Computed values

r2SCAN-L run on L12 Fe3Ga [Pm-3m], Be substituting for Fe, 16.7% Be finished: density of states N(E) averaged over approximately E_F ± 0.4 eV = 0.564 states/eV per atom, spin polarization near the Fermi level = -35.07 %, net spin magnetisation per cell = 10.9 μ_B, maximum local spin moment = 2.306 μ_B
r2SCAN+rVV10 run on trigonal TiCoGe [P31m, no. 157], Ru replacing Ge (next to 3 Co and 6 Ti), substituted fraction x = 1/9 finished: density of states N(E) averaged over approximately E_F ± 0.4 eV = 0.546 states/eV per atom, spin polarization near the Fermi level = 3.96 %, net spin magnetisation per cell = 10 μ_B, maximum local spin moment = 1.580 μ_B
DFT (PBEsol) run on trigonal BaSi2 finished: density of states N(E) averaged over approximately E_F ± 0.4 eV = 0.378 states/eV per atom
DFT (PBEsol) run on cubic V6PtGa [Pm-3, no. 200], Al replacing Ga, substituted fraction x = 1/4 finished: density of states N(E) averaged over approximately E_F ± 0.4 eV = 1.223 states/eV per atom
DFT (PBEsol) run on monoclinic CaMg5InGa [C2/c, no. 15] finished: density of states N(E) averaged over approximately E_F ± 0.4 eV = 0.350 states/eV per atom
DFT-LDA run on orthorhombic TiNb2WAl12 [Cmm2, no. 35] finished: density of states N(E) averaged over approximately E_F ± 0.4 eV = 0.222 states/eV per atom
r2SCAN+rVV10 run on NbW3Se4Te4 [P3m1], neutral W-on-Se antisite (site 2 of 4), 36-atom cell finished: density of states N(E) averaged over approximately E_F ± 0.4 eV = 0.340 states/eV per atom
DFT (r2SCAN) run on L10 CoPt finished: density of states N(E) averaged over approximately E_F ± 0.4 eV = 0.831 states/eV per atom, spin polarization near the Fermi level = -64.23 %, maximum local spin moment = 2.170 μ_B [experimental value: ordered moment = 1.7 μB (for Co, on a powder)]
r2SCAN+D3(BJ)-ATM+SOC run on trigonal Pt4Cu2Al9 [P3m1, no. 156] finished: density of states N(E) averaged over approximately E_F ± 0.4 eV = 0.186 states/eV per atom
r2SCAN+rVV10 run on monoclinic Sc4SbTe4 [C2/m, no. 12], neutral Te-site vacancy (5-fold site), supercell size: 27 atoms finished: density of states N(E) averaged over approximately E_F ± 0.4 eV = 0.451 states/eV per atom
hybrid DFT (HSE06) run on A15 Ta3Sn, Ag replacing Ta, substituted fraction x = 1/24 finished: density of states N(E) averaged over approximately E_F ± 0.4 eV = 0.604 states/eV per atom
optB86b-vdW run on monoclinic TiAl7 [C2/m, no. 12], neutral Ti self-interstitial, supercell size: 32 atoms finished: density of states N(E) averaged over approximately E_F ± 0.4 eV = 0.504 states/eV per atom